First-principles data

DFT (r2SCAN) run on Ga4TeSe2S, two-dimensional crystal finished: hole eff. mass (directional harmonic avg.) = 0.232 m₀
revPBE run on MgCr4O8 (magnesium chromium oxide) [F-43m], moments aligned ferromagnetically finished: total magnetic moment per atom = 0.77 μB per atom
DFT-PBE run on intermetallic TiCo2Mn [Fm-3m] finished: mean atomic volume = 12.4 Å³/atom
WC run on Ni2KPBr [I4mm], under 4 GPa finished: DOS within ~0.2 eV of EF = 0.696 states/eV per atom
DFT-PBE run on Be5ZnO6 [Cm] finished: electron band mass = 0.58 m₀
PBE+D3(BJ) run on HgO (mercury oxide) [P3_221], +0.75% isotropic strain within the (0001) plane finished: lowest optical phonon frequency at Γ (imaginary shown as negative) = 35.81 cm-1
DFT-PBEsol run on WN (tungsten nitride) [P6_3mc] finished: DOS within ~0.2 eV of EF = 0.671 states/eV per atom, ⟨vF⟩ = 3.996 10⁵ m/s
DFT (LDA) run on Pb2ZrSnO6 [R3m], at 5 GPa finished: ΔV/V0 = -3.125 %
DFT-PBE run on GeCO4 [F-43m] finished: formation energy per atom = -0.95 eV per atom
DFT-PBEsol run on InGa2P3 [P3m1], +0.5% biaxial strain in the (0001) plane finished: lattice strain perpendicular to the (0001) planes = -0.252 %
DFT (r2SCAN) run on defect chalcopyrite In2CdTe4 [I-4] finished: static εr = 11.3
MACE-MPA-0 (machine-learned potential) run on Ba8Sb4OH2 [I4/mmm] finished: mean atomic volume = 35.1 Å³/atom
DFT-PBE run on LaScO3 (lanthanum scandium oxide) [P3m1] finished: calculated minimum direct energy gap = 3.648 eV [expt.: LaScO3 (Pnma): band gap 6.0 eV (onset of optical conductivity)]
DFT-PBE run on BaTe2 (barium telluride) [I4/mcm], +1% isotropic strain within the (001) plane finished: electron band mass = 0.34 m₀
DFT-PBEsol run on RuNiGe4 (ruthenium nickel germanide) [R-3m], uniaxial strain ε = +1% along [11-20] finished: lattice parameter c = 20.05 angstrom, volumetric mass density = 7.808 g/cm3, avg. NN distance rNN = 2.465 angstrom, d_min(Ni–first shell) = 2.444 angstrom, distance from nickel to the furthest atom in its first coordination sphere = 2.487 angstrom, mean lateral strain ε_lat = -0.418 %
DFT (r2SCAN) run on FeCl2 (iron chloride), two-dimensional crystal finished: DOS within ~0.2 eV of EF = 0.751 states/eV per atom, degree of spin polarisation around EF = -100 %, largest single-site spin moment (m_max) = 3.614 μB
MACE-MPA-0 (machine-learned potential) run on B2 HgMn (remark: not the ground state) finished: mean atomic volume = 18.3 Å³/atom [expt.: volume 18.38 Å³/atom (diffraction)]
DFT-PBEsol run on Hf3TiW8 [R3m], -0.8% uniaxial strain along [0001] finished: DOS within ~0.4 eV of EF = 0.476 states/eV per atom, E_strain = 1.044 meV/atom, uniaxial normal stress (compression negative) = -2.276 GPa
DFT-PBE run on Ge [Ia-3] finished: DOS within ~0.2 eV of EF = 0.197 states/eV per atom
PW91 run on WS2 (tungsten sulfide), two-dimensional crystal finished: lowest optical phonon frequency at Γ (imaginary shown as negative) = 286.7 cm-1
DFT-PBEsol run on Sc2LuAlO6 (scandium lutetium aluminum oxide) [P-6m2] finished: electron band mass = 0.59 m₀
MEAM (force field) run on intermetallic Co5Pd3 [P-6m2], uniaxial strain ε = -0.5% along [0001] finished: E_strain = 0.251 meV/atom, uniaxial normal stress (compression negative) = -1.278 GPa
PET-MAD-S 1.6 (machine-learned potential) run on HfZr3S8 [I-42m], at 1.5 GPa finished: mean atomic volume = 20.8 Å³/atom
DFT-PBE run on FeCo2CSn [P4/mmm], +1.5% biaxial strain in (001), no Poisson relaxation (remark: doubtful) finished: degree of spin polarisation around EF = -13.44 %